Simulation summary

- Ca3Sb2 (space group P-3m1): HSE06@PBE computed minimum direct energy gap 1.619 eV
- ordered Sn₀.₂₅Si₀.₇₅ (space group P4̄m2), under biaxial strain of +0.75% in the (001) plane: optB88-vdW computed minimum direct energy gap 0.526 eV
- cubic BAs (space group F-43m): HSE computed minimum direct energy gap 4.176 eV [experiment: smallest direct gap 4.12 eV (zinc blende, 300 K, spectroscopic ellipsometry)]
- rock-salt SSr (space group Fm3̄m), under biaxial strain of -0.75% in the (001) plane: HSE06@PBE computed minimum direct energy gap 3.948 eV [experiment: unstrained SSr (NaCl structure, Fm-3m): smallest direct gap 4.83 eV (2 K, at X)]
- In2GaAs3 (space group I-4m2): HSE computed minimum direct energy gap 0.626 eV
- ordered Ge₀.₂₅Si₀.₇₅ (space group P3m1), under uniaxial strain of -1% in the [0001] direction: r²SCAN computed minimum direct energy gap 0.928 eV
- MgO (space group Fm-3m): GGA-PBE computed minimum direct energy gap 4.499 eV [experiment: band gap 7.8 eV (rock-salt, approximate)]
- InGaAlN3 (space group P3m1), -0.8% biaxial strain in the (0001) plane: HSE06@PBE computed minimum direct energy gap 1.937 eV
- tetragonal C₂Sr (space group I4/mmm): GW (G0W0 from PBE) computed minimum direct energy gap 4.389 eV
- AlAs₄Ga₂In (space group I4̄2m): DFT-LDA computed minimum direct energy gap 0.504 eV
- zinc-blende AlP (space group F-43m), +2.4% biaxial strain in the (001) plane, other dimensions held: HSE06@PBE computed minimum direct energy gap 3.648 eV [experiment: unstrained AlP (zincblende, F-43m): smallest direct gap 3.63 eV (4 K, optical)]
- ordered Mg₀.₅Zn₀.₅O (space group P3m1), under biaxial strain of -2% in the (0001) plane: PBE+rVV10L+U computed minimum direct energy gap 2.233 eV [experiment: Mg0.5Zn0.5O (alloy, P63mc): band gap 4.5 eV (film)]
- AlAs: GLLB-SC computed minimum direct energy gap 3.298 eV [experiment: smallest direct gap 3.02 eV (zincblende, 300 K, earlier measurement quoted from literature)]
- C₂PdRb₂ (space group P3̄m1): HSE06@PBE computed minimum direct energy gap 2.501 eV [experiment: smallest direct gap 2.77 eV (powder, diffuse reflectance)]
- ordered AlP₀.₅As₀.₅ (space group I4̄2d): HSE computed minimum direct energy gap 2.169 eV
- O₃SiZn (space group R3̄c): HSE06@PBE computed minimum direct energy gap 4.876 eV
- zinc-blende ZnSe (space group F-43m), +1% biaxial strain in the (111) plane: RPBE computed minimum direct energy gap 1.091 eV [experiment: unstrained ZnSe (zincblende, F-43m): band gap 2.7 eV (298 K)]
- ordered Sc₀.₅Al₀.₅N (space group P4̄m2): PW91+SOC computed minimum direct energy gap 2.922 eV
- BN (space group F4̄3m), under biaxial strain of -1% in the (111) plane: HSE06@PBE computed minimum direct energy gap 10.44 eV [experiment: BN (hexagonal (h-BN), P63/mmc): smallest direct gap 6.45 eV (film, doped, 300 K, photocurrent excitation spectroscopy)]
- half-Heusler NiSbY, under uniaxial strain of +1.5% in the [001] direction: WC computed minimum direct energy gap 1.221 eV
- TeZn, under biaxial strain of +1% in the (111) plane: r2SCAN+rVV10 computed minimum direct energy gap 1.742 eV [experiment: unstrained TeZn (cubic, F-43m): band gap 2.26 eV (300 K)]
- rock-salt BaTe (space group Fm3̄m): HSEsol computed minimum direct energy gap 2.601 eV
- antifluorite Li₂Te (space group Fm3̄m): HSE computed minimum direct energy gap 3.983 eV
- β-Mg₂Si, under uniaxial strain of +1.5% in the [001] direction: HSE03 computed minimum direct energy gap 2.330 eV [experiment: unstrained Mg2Si (fluorite, Fm-3m): smallest direct gap 2.1 eV (Γ15 to Γ1 transition, from optical spectra)]
- GaHSnSr (space group P3m1): GGA-PBE computed minimum direct energy gap 0.420 eV
- CuAu-ordered GaAlAs2 (space group P-4m2): HSE06@PBE computed minimum direct energy gap 1.827 eV
- Al₃AsSb₂ (space group P3m1), under uniaxial strain of -1.5% in the [0001] direction: WC computed minimum direct energy gap 0.409 eV
- hexagonal Na3Sb (space group P63/mmc): HSE06@PBE computed minimum direct energy gap 1.043 eV [experiment: band gap 1.1 eV (hexagonal, Na3As type, n-type)]
- ordered Ga₀.₅Al₀.₅Sb (space group P4̄m2): HSE06@PBE computed minimum direct energy gap 1.165 eV
- zinc-blende CdSe, +1.6% biaxial strain in (001), no Poisson relaxation: GGA-PBE computed minimum direct energy gap 0.499 eV [experiment: unstrained CdSe (sphalerite, F-43m): band gap 1.7 eV (300 K, direct)]
- AgAlS₂ (space group P3m1), ε = +1.5% along [0001], all other strain components zero: GGA-PBE computed minimum direct energy gap 1.635 eV [experiment: unstrained AgAlS2 (chalcopyrite, I-42d): band gap 3.13 eV]
- InAlN2 (space group P3m1), -0.8% biaxial strain in the (0001) plane: AM05 computed minimum direct energy gap 0.985 eV [experiment: Al0.5In0.5N (alloy, wurtzite, P63mc): optical gap 2.56 eV (film, sputtered on sapphire, degenerate n-type 10^20-10^21 cm-3, Burstein-Moss shifted)]